ordered In<sub>0.5</sub>Ga<sub>0.5</sub>As<sub>0.25</sub>Sb<sub>0.25</sub>P<sub>0.5</sub> in Pm, #6 (at 0.5 GPa) was studied in r2SCAN meta-GGA, where its theoretical direct gap E<sub>g</sub>,dir equals 0.369 eV.

Within r2SCAN meta-GGA, Li2AlIrO4 in P2/m (+2% biaxial strain in the (100) plane) is found to have a theoretical direct gap E<sub>g</sub>,dir of 2.250 eV.

Within HSE06 hybrid DFT, ordered CuIn<sub>0.5</sub>Ga<sub>0.5</sub>S<sub>2</sub> in I-4, #82 (+0.75% uniaxial strain along [110]) is found to have a theoretical direct gap E<sub>g</sub>,dir of 1.697 eV, a strain-induced change in total energy of 0.303 meV per atom and a σ (uniaxial, tension positive) of 0.631 GPa.

Within SCAN, pyrite-type SnN<sub>2</sub> is found to have a theoretical direct gap E<sub>g</sub>,dir of 1.806 eV.

HfRuIrAl in F-43m, #216 (+1% uniaxial strain along [111]) was studied in GW (G₀W₀@HSE06), where its theoretical direct gap E<sub>g</sub>,dir equals 0.778 eV.

CuBC<sub>4</sub>N<sub>4</sub> (copper(I) tetracyanoborate) in P-43m, #215 (-0.8% biaxial strain in the (001) plane) was studied in HISS, where its theoretical direct gap E<sub>g</sub>,dir equals 5.628 eV.

ZrSnSSe<sub>3</sub> in P3m1, #156 (at 1 GPa) was studied in HSE06+D3, where its theoretical direct gap E<sub>g</sub>,dir equals 1.679 eV.

AlBN2 in Cm (-0.5% biaxial strain in the (010) plane) was studied in HSE12, where its theoretical direct gap E<sub>g</sub>,dir equals 4.441 eV.

Within r2SCAN meta-GGA, CaIn<sub>2</sub>O<sub>4</sub> (calcium indium oxide) in Fd-3m, #227 (-2.4% biaxial strain in the (001) plane) is found to have a theoretical direct gap E<sub>g</sub>,dir of 2.624 eV. Measurements on unstrained CaIn2O4 (Pnma) find a band gap of 3.2 eV (powder, approximate, RuO2-loaded photocatalyst).

Within DFT-LDA, CdHgZn<sub>4</sub>Se<sub>6</sub> in P3m1, #156 (remark: doubtful: the gap is so narrow that the bands may be crossed or inverted) is found to have a theoretical direct gap E<sub>g</sub>,dir of 0.050 eV.

Within DFT (PBEsol), ordered SrGaAlTe<sub>0.5</sub>S<sub>3.5</sub> in Cm, #8 (-1.2% uniaxial strain along [100]) is found to have a theoretical direct gap E<sub>g</sub>,dir of 2.635 eV.

CdTiSeO<sub>6</sub> in P312, #149 was studied in LDA+U, where its theoretical direct gap E<sub>g</sub>,dir equals 1.945 eV.

Within DD-RSH-CAM, SrRhO<sub>6</sub>I in P312, #149 is found to have a theoretical direct gap E<sub>g</sub>,dir of 5.308 eV.

Within rVV10, La<sub>4</sub>Se<sub>3</sub>OAt<sub>4</sub> in Cm, #8 is found to have a theoretical direct gap E<sub>g</sub>,dir of 1.858 eV.

Within r2SCAN meta-GGA, CsCl3 in R-3m is found to have a theoretical direct gap E<sub>g</sub>,dir of 2.929 eV.

Within rVV10, GeBi<sub>4</sub>Te<sub>7</sub> in P-3m1, #164 (+4.5% shear strain between [1-100] and [0001]) is found to have a theoretical direct gap E<sub>g</sub>,dir of 0.344 eV. Experiment gives unstrained GeBi4Te7 (P-3m1) a band gap of 0.21 eV (powder, temperature dependence of resistivity in the intrinsic region).